{"compound": "the reaction CHCCHC* → 2 CHC* on Ru(0001)", "method": "harmonic transition-state theory on optB88-vdW//rev-vdW-DF2", "remark": "the same calculation in rev-vdW-DF2 missed its lab check on barriers", "base-10 logarithm of the forward reaction rate constant in s⁻¹ at 200 °C": 0.3, "base-10 logarithm of the forward reaction rate constant in s⁻¹ at 300 °C": 2.7, "base-10 logarithm of the forward reaction rate constant in s⁻¹ at 400 °C": 4.3, "log10 of the reverse reaction rate per site in s⁻¹ at unit coverages and 300 °C": 2.0}
{"compound": "SiO2 film on a relaxed Si0.25Ge0.75(001) substrate", "system": "Si atom (bonded to 1 O at 1.66 Å, 2 Ge at 2.41 to 2.43 Å and 1 Si at 2.44 Å; 0.7 Å into the Si0.25Ge0.75 from the interface) in a stack", "method": "HSE06 ΔSCF", "remark": "atoms' shifts narrowly missed their lab check; one small model of the interface; the alloy is an ordered stand-in; the frozen core made Si's shifts 12% too large in test molecules", "Si 2p binding energy shift relative to the average inside the Si0.25Ge0.75 layer [eV]": 0.90}
{"compound": "bare amorphous InGaZnO4", "system": "Cl atom (bonded to Ta, and to Zn of the surface) of intact adsorbed TaCl5, coverage 0.86 per nm²", "method": "r²SCAN ΔSCF on r²SCAN+rVV10 geometries", "remark": "its lab check passed, but had no case like this; one small patch, and a learned potential made the glass; partly dissociated, with a bond stretched by over 18%; a bond of the surface opens", "E_B(Cl 2p3/2) (adsorbate-free surface E_vac = 0, calibrated to one experimental line) [eV]": 205.02}
{"compound": "the gas-phase ion-pair formation e⁻ + AlF2Cl → AlFCl⁺ + F⁻ + e⁻", "method": "PBE0-D3(BJ)//ωB97X-D3(BJ)", "remark": "not checked against measurements", "reaction threshold energy from thermochemistry at 0 K [eV]": 11.45}
{"compound": "the gas-phase dissociative electron attachment e⁻ + SiEtF → SiEt + F⁻", "method": "ωB97M-V//ωB97X-D3(BJ)", "remark": "not checked against measurements", "reaction threshold energy from thermochemistry at 0 K [eV]": 3.04}
{"compound": "3C-SiC", "system": "vacancy–nitrogen defect pair (V_Si–N_C), 3C, charge state 0, S = 3/2, approx. C_3v symmetry", "method": "HSE06 hybrid DFT", "remark": "such values missed their lab check; a state with opposed spins is lower; not HSE06's ground state; not corrected for spin contamination", "electron spin dipole-dipole part of the fine-structure parameter D [MHz]": 1363, "magnitude of the spin-spin contribution to the fine-structure parameter E [MHz]": 0.00}
{"compound": "silicon (100) surface in the 2×1 reconstruction with one hydrogen atom bonded to each dimer atom", "system": "Sn atom (in Cl3Sn; bonded to 3 Cl, and to Si of the surface) of reacted SnCl4 (split into Cl3Sn (on Si) and Cl (on Si)), surface coverage 0.85 nm⁻²", "method": "r²SCAN on r²SCAN+rVV10 geometries", "remark": "other products may be lower", "initial-state Bader charge of Sn (no core hole) [e]": 1.46, "QTAIM charge of Sn in the presence of the core hole, including the hole's charge [e]": 1.49, "gain in QTAIM electron population of the adsorbate due to the core hole (exaggerates the charge transfer)": 0.53}
{"compound": "α-Al2O3", "space_group": "R-3c", "system": "hydrogen–hydrogen defect pair (H_i–H_i), C_i-symmetric center with net charge 0", "method": "HSE06 at r²SCAN's lattice", "d(H–H) at the defect [Å]": 0.716}
{"compound": "gaseous PtO3", "system": "name: platinum trioxide", "method": "ωB97X-D3(BJ)", "Pt–O distance (center to ligand) [Å]": 1.720, "O–Pt–O valence angle [degrees]": 120}
{"compound": "one absorbed water molecule (undissociated or split into a hydroxyl pair) in an amorphous oxide with cation ratio In:Ga:Zn = 1:3:2", "system": "at a site beside a void where it rests at charge 0 as two hydroxyls, with O bonded to Zn at 1.94 Å, In at 2.14 Å, Zn at 2.39 Å, and O bonded to Zn at 2.04 Å, In at 2.18 Å, In at 2.42 Å, Fermi level at the conduction band minimum, against water vapour", "method": "r2SCAN meta-GGA", "remark": "a learned potential made the glass; not checked against measurements, and a related check on crystals missed; without dispersion; one site in one model", "ΔE_f (charge 0) [eV]": -1.06}
{"compound": "fcc-Al(111)/C11b-MoSi2(110) interface", "system": "layers listed bottom to top, 7:3 commensurate supercell, up to 2.5% strain, close-packed directions misaligned by 19° between successive crystals", "method": "r2SCAN meta-GGA", "remark": "an idealized interface", "vertical spacing between the top Al plane and the bottom MoSi2 plane [Å]": 2.33, "shortest Al–Si bond across the interface of lower Al and upper MoSi2 [Å]": 2.57, "shortest Al–Mo bond across the interface of lower Al and upper MoSi2 [Å]": 2.63}
{"compound": "CH2CCHC adsorbate on Ir(111)", "method": "r²SCAN+rVV10//rev-vdW-DF2", "remark": "the same calculation in rev-vdW-DF2 missed its lab check", "ΔE_f [CH4(g)/H2(g) reference] [eV]": 3.83}
{"compound": "gas-phase reaction MoOBr2 → MoOBr + Br", "method": "a collision-limit estimate on ωB97M(2)//PBE0-D3(BJ) with Lindemann falloff", "remark": "not checked against measurements", "upper-limit log10 k (k in s⁻¹) at 300 °C with 100 Pa of N2 as bath gas": -20.4}
{"compound": "C2H6 on an otherwise clean Mo(110) surface", "system": "adsorbed without dissociation, 0.89/nm²", "method": "r²SCAN+rVV10", "net atoms-in-molecules (Bader) charge on the adsorbate [e]": -0.05, "adsorption-induced work function change [eV]": -0.46}
{"compound": "Pd5Ga3", "space_group": "Pbam", "system": "axes c < a < b", "method": "r2SCAN meta-GGA", "lattice parameter along the a axis [Å]": 5.465, "cell length b [Å]": 10.579, "unit-cell parameter c [Å]": 4.030, "experiment": "a = 5.42, b = 10.51, c = 4.03 Å (diffraction, on the paper's own axes)"}
{"compound": "GeSi3", "space_group": "P-4m2", "system": "Pt on Ge's site, an ordered alloy", "method": "r2SCAN meta-GGA", "shortest Pt–Si bond length, q = +1 [Å]": 2.35, "Pt displacement from the ideal lattice site, charge state +1 [Å]": 0.04, "shortest Pt–Si bond length, q = 0 [Å]": 2.34, "Pt displacement from the ideal lattice site, charge state 0 [Å]": 0.03, "shortest Pt–Si bond length, q = -1 [Å]": 2.32, "Pt displacement from the ideal lattice site, charge state -1 [Å]": 0.03}
{"compound": "amorphous indium zinc oxide with an atomic In:Zn ratio of 1:5", "system": "O atom (neighbours Zn at 1.92 Å (which has 4 O), Zn at 1.98 Å (4 O), In at 2.06 Å (5 O); 2.48 Å from the defect) at interstitial H (charge 0; as H on metal; nearest metals Zn at 1.7 Å, Zn at 1.7 Å, Zn at 2.4 Å, Zn at 2.5 Å and Zn at 2.9 Å)", "method": "LAK on r²SCAN geometries", "remark": "a learned potential made the glass; the structure isn't a minimum in HSE06; this form is never the stable one in HSE06", "s-projected atomic spin population (PAW sphere) [electrons]": 0.004, "p-electron spin moment of the atom within its PAW sphere [electrons]": 0.114}
{"compound": "zinc-blende InP", "space_group": "F-43m", "system": "vacancy of In, charge 0, spin 1/2, about Cs symmetry, nucleus: In with 3 P at 2.59 to 2.60 Å, with the most spin", "method": "PBEsol on HSE06 geometries", "remark": "a lower, rearranged state exists; the state is in doubt; the isotropic part lacks core polarization", "indium-115 isotropic HFC constant [MHz]": 3133, "anisotropic ¹¹⁵In hyperfine interaction constant b (A∥ = a + 2b) [MHz]": 70.2}
{"compound": "the gas-phase ion-pair formation e⁻ + Cr(OH)2 → Cr(OH)⁺ + OH⁻ + e⁻", "method": "PBE0-D3(BJ)//ωB97X-D3(BJ)", "remark": "not checked against measurements", "reaction threshold energy from thermochemistry at 0 K [eV]": 10.06}
{"compound": "Ca-doped monoclinic HfO2 (P21/c) with Ca on 3.12% of cation sites and charge-compensating vacancies on 1.56% of O sites", "system": "epitaxial constraint: polar phase (111), biaxial strain 0%, orientation of lowest energy for this phase, 1 SQS, Hf31CaO63", "method": "r²SCAN+rVV10", "remark": "the monoclinic phase is strongly distorted", "effective coordination number of Ca": 5.7, "average bond length of Ca [Å]": 2.280, "effective coordination number of Hf": 6.2, "average bond length of Hf [Å]": 2.110, "effective coordination number of O": 3.2, "average bond length of O [Å]": 2.116}
{"compound": "anatase TiO2 supercell of 12 formula units with 2 Ti replaced by Y and 1 O vacancy", "system": "lowest in energy of the arrangements tried, cell shape and volume relaxed, space group P1", "method": "DD-PBE0 on r²SCAN+rVV10 geometries", "remark": "not checked against measurements", "calculated energy band gap [eV]": 4.4}
{"compound": "ordered Hf0.5Zr0.5O2", "space_group": "Pc", "system": "substitutional aluminum on the hafnium site (Al_Hf), polar orthorhombic phase, Hf and Zr in alternate (001) planes, charge 0, spin 1/2, about C1 symmetry, nucleus: Hf with 7 O at 2.01 to 2.44 Å, 2.44 Å from the atom with the most spin", "method": "DD-PBE0 on HSE06 geometries", "remark": "a lower, rearranged state exists; the isotropic part lacks core polarization", "¹⁷⁷Hf isotropic hyperfine parameter a_iso [MHz]": -10.1, "¹⁷⁷Hf anisotropic hyperfine parameter b (A∥ = a + 2b) [MHz]": -0.27}
{"compound": "zircon-type HfSiO4", "system": "oxygen divacancy (V_O–V_O), charge +1, spin 1/2, about C2v symmetry, nucleus: O with 1 Si at 1.66 Å and 2 Hf at 2.13 to 2.28 Å, 1.66 Å from the atom with the most spin, mean of 2 alike", "method": "DD-PBE0 on HSE06 geometries", "isotropic hyperfine parameter a for ¹⁷O [MHz]": -3.19, "¹⁷O axial hyperfine parameter b with A∥ = a + 2b [MHz]": -5.32, "eQV_zz/h at the ¹⁷O nucleus [MHz]": -2.78, "spin-up minus spin-down electron count in the atom's Voronoi cell [electrons]": 0.032}
{"compound": "amorphous Si3N4, surface groups: 4.3 NH2/nm² + 4.3 NH/nm²", "system": "reaction N-H* + SiH3(nBu) → N-SiH2(nBu)* + H2 (SiH3(nBu) = butylsilane), 1.16 nm² slab cell, gas phase at 10 Pa", "method": "transition-state theory on HSE06-D3(BJ)//r²SCAN+rVV10", "remark": "r2SCAN+rVV10 missed its lab check on sticking probabilities; its edge-sharing tetrahedra may be unusually reactive; one patch of a glass that a learned potential made; the slab has a lower form", "log10 of the net turnover frequency in s⁻¹ at 150 °C, neglecting competing reactions": -9.7, "log10 of the net turnover frequency in s⁻¹ at 250 °C, neglecting competing reactions": -8.1, "log10 of the net turnover frequency in s⁻¹ at 350 °C, neglecting competing reactions": -7.1, "log10 of the net turnover frequency in s⁻¹ at 450 °C, neglecting competing reactions": -6.3}
{"compound": "OH-terminated α-cristobalite SiO2(101) bearing 4.9 single Si–OH groups per square nanometer", "system": "surface O atom (bonded to Si, and to Hf of the adsorbate; 0.3 Å below the adsorbate-free surface's top heavy atom) beside the adsorbed product of the step O-Hf(NEtMe)3* + N2H4 → O-Hf(NEtMe)2(NHNH2)* + HNEtMe (earlier: Hf(NEtMe)4 binds at O-H and loses NEtMe as HNEtMe), surface coverage 0.61 nm⁻²", "method": "r²SCAN on r²SCAN+rVV10 geometries", "remark": "the product may have lower forms", "initial-state Bader charge of O (no core hole) [e]": -1.48, "QTAIM charge of O in the presence of the core hole, including the hole's charge [e]": -0.84}
{"compound": "c-BAs", "system": "substitutional oxygen on the arsenic site (O_As), q = -1, spin moment 2 μB, O relaxed off-site, without phonon-carrier scattering", "method": "HSE06 (partly with r²SCAN force constants) + T-matrix and Boltzmann transport", "remark": "the same calculation in r2SCAN missed its lab check on dopants that give free carriers; leaves out scattering by the defect's spin or reorientation; from a small supercell, whose images affect the defect strongly", "κ_ph (T = 300 K, n_def = 1 × 10¹⁷ cm⁻³) [W/(m K)]": 1570, "lattice thermal conductivity κ_L (300 K, 1e18 defects/cm³) [W/(m K)]": 1230, "lattice thermal conductivity κ_l (300 K, 1e19 defects/cm³) [W/(m K)]": 455, "κ_latt(300 K) at a defect concentration of 1×10²⁰ cm⁻³ [W/(m K)]": 120, "lattice thermal conductivity κ_L (300 K, 1e21 defects/cm³) [W/(m K)]": 40.0}
{"compound": "the reaction Sc(CH3CH(CH2)CH3)I2* + H* → ScI2* + CH3CH(CH3)CH3* on Al/Sc-terminated Al3Sc(111)", "method": "optB88-vdW//rev-vdW-DF2", "remark": "this method puts whole depositions too far uphill", "reaction energy at infinite separation of the adsorbed species [eV]": 0.11}
{"compound": "slab model of the monoclinic HfO2 (111) surface (P21/c, free-standing, 3 cation layers)", "system": "H2O coverage of 4 per 49 Å² on each side", "method": "r²SCAN+rVV10", "remark": "not checked against measurements", "average cation Bader charge in cation layer 1 from the surface (averaged over both surfaces) [e]": 2.66, "average cation Bader charge in cation layer 2 from the surface (averaged over both surfaces) [e]": 2.66}
{"compound": "GeAsSe", "space_group": "Pnna", "system": "substitutional bromine on the selenium site (Br_Se), Δμ_Br = 0 eV, Δμ_Se = 0 eV, relative to the elemental phases", "method": "r²SCAN+rVV10 with HSE06 band edges", "remark": "not checked against measurements", "defect formation energy of the +1 charge state for E_F at the valence band edge [eV]": -0.57, "defect formation energy of the 0 charge state for E_F at the valence band edge [eV]": 0.96, "defect formation energy of the -1 charge state for E_F at the valence band edge [eV]": 2.46, "formation energy for E_F in the middle of the band gap [eV]": 0.57}
{"compound": "2H-WSe2", "space_group": "P6_3/mmc", "system": "substitutional phosphorus on the tungsten site (P_W)", "method": "HSE06 hybrid DFT", "remark": "this method missed its lab check on levels", "no-phonon line energy for electron trapping by the defect in charge state 0 [eV]": 1.01, "reorganisation energy λ for electron capture by a centre of charge 0 [eV]": 0.04, "emission peak energy for radiative electron capture in charge state 0 [eV]": 0.96, "emission linewidth at room temperature for electron capture by the 0 charge state [eV]": 0.11}
{"compound": "a-InGaZnO (In:Ga:Zn = 5:1:3)", "system": "O atom (bonded to 2 In and 2 Zn; 3.14 Å from the defect) at an O vacancy (charge 0; the missing O was bonded to 1 Ga and 2 Zn; nearest metals Ga at 1.6 Å, Zn at 1.7 Å, Zn at 1.7 Å, Zn at 3.0 Å and Zn at 3.2 Å)", "method": "r2SCAN meta-GGA", "remark": "such values missed their lab check; a learned potential made the glass", "¹⁷O QCC (C_Q) [MHz]": -2.59, "quadrupolar asymmetry": 0.75}
{"compound": "polar orthorhombic (Pca21) HfO2 with Zr on 25% of the cation sites, with the dopants filling adjacent cation planes in turn, normal to the polar phase's a axis", "system": "stress-free, Hf24Zr8O64 cell, uniform polarization reversal with oxygen crossing the cation planes, through Pbcm", "method": "r²SCAN+rVV10", "remark": "this method missed its lab check; real films switch at far lower fields", "intrinsic switching field from the maximum slope of the energy path, forward [MV/cm]": 16.4, "intrinsic coercive field from the maximum slope of the switching path, backward [MV/cm]": 16.5}